compound & space group & system & observed & functional & remark & calculated energy band gap [eV] \\
\hline
Ga2Al4N5As & Cm & - & - & HISS & doubtful & 0.60 \\
ZnNiSb₂ & #164 & - & - & HSE06 hybrid DFT & - & 0.00 \\
Ta₄W₃Al & #47 & - & - & HSE06 hybrid DFT & - & 0.00 \\
HfSSe & #12 & lattice parameters set to PtSSe values & - & DFT-LDA & - & 0.00 \\
CuMn₂InS₄ & #121 & lattice parameters set to CuMn₂InSe₄ values & - & TASK & - & 1.56 \\
Mg₂Al₂Se₅ & #164 & - & - & HSE12s & - & 2.26 \\
BeGaAlSe₄ & #82 & biaxially strained by +1.6% in the (001) plane & - & HSE06 hybrid DFT & - & 2.64 \\
TaNb₂N₃ & #194 & - & - & vdW-DF3-opt2 & - & 0.00 \\
MnRuNiGa & #119 & - & - & GGA-PBEsol & - & 0.00 \\
Cs2Ga2BrCl5 & P1 & +2% biaxial strain in the (001) plane, other dimensions held & - & HSE12s & - & 4.85 \\
scandium sesquisulfide & #15 & - & Sc2S3 (Fddd): optical gap 2.53 eV (at an unstated temperature, by diffuse reflectance, on a powder) & HSE06 hybrid DFT & - & 1.94 \\
Cu₂GaBS₄ & #121 & - & - & HSE06 hybrid DFT & - & 1.89 \\
ordered Sn₀.₂Ge₀.₁Si₀.₇ & #44 & - & - & WC & doubtful: the gap is so narrow that the bands may be crossed or inverted & 0.05 \\
CaZr2Co2 & I4/mmm & - & - & HSE06 hybrid DFT & - & 0.00 \\
hexagonal mercury(II) oxide & - & - & HgO (Pnma): band gap 2.19 eV (photoconductivity) & GW (G0W0 from HSE06) & - & 2.58 \\
wurtzite AlN & P63mc & +1% uniaxial strain along [0001] & unstrained AlN (hexagonal, P63mc): band gap 6.0 eV & DD-r2SCANH & - & 6.54 \\
lead(IV) oxide & #141 & - & PbO2 (β, P42/mnm): optical gap 1.7 eV & r2SCAN+D3(BJ) & doubtful: the gap is so narrow that the bands may be crossed or inverted & 0.10 \\
FrRbAg2TeSe & C2/m & - & - & GGA-PBEsol & - & 0.16 \\
Na₂LiSe₃ & #8 & - & - & GW (G0W0 from HSE06) & - & 2.92 \\
TiHfCN & I-4m2 & - & - & HISS & - & 0.00 \\
Zr3Ru3Ir3Al2In & Imm2 & - & - & HISS+SOC & - & 0.69 \\
BaLaZn₂Si₂ & #164 & - & - & HSE03 & - & 0.00 \\
Sc₂OSeF₂ & #166 & - & - & GW (G0W0 from r2SCAN) & - & 3.36 \\
HfCu₄Zn & #216 & - & - & LDA+U & - & 0.00 \\
CaSnTe2 & R-3m & - & - & HSE06 hybrid DFT & - & 1.54 \\
YBr2Cl & P1 & on the lattice of ScBr2Cl & - & HSE06+D3(BJ) & - & 4.53 \\
ordered W₀.₅Mo₀.₅SiC₂ & #156 & under uniaxial strain of +2% in the [0001] direction & - & HSE06 hybrid DFT & - & 0.00 \\
SiPtO4 & P2/m & - & - & r2SCAN-L & - & 0.35 \\
CdAlSbTe & #160 & - & - & HSE06 hybrid DFT & - & 1.69 \\
RuPt2Li & P4/mmm & - & - & HSE06 hybrid DFT & - & 0.00 \\
LaNi₂PO & #63 & - & - & HISS+SOC & - & 0.00 \\
cubic diamond (carbon) & - & biaxially strained by -3% in the (110) plane & unstrained C (diamond, Fd-3m): band gap 5.6 eV (0 K) & GGA-PBEsol & - & 3.49 \\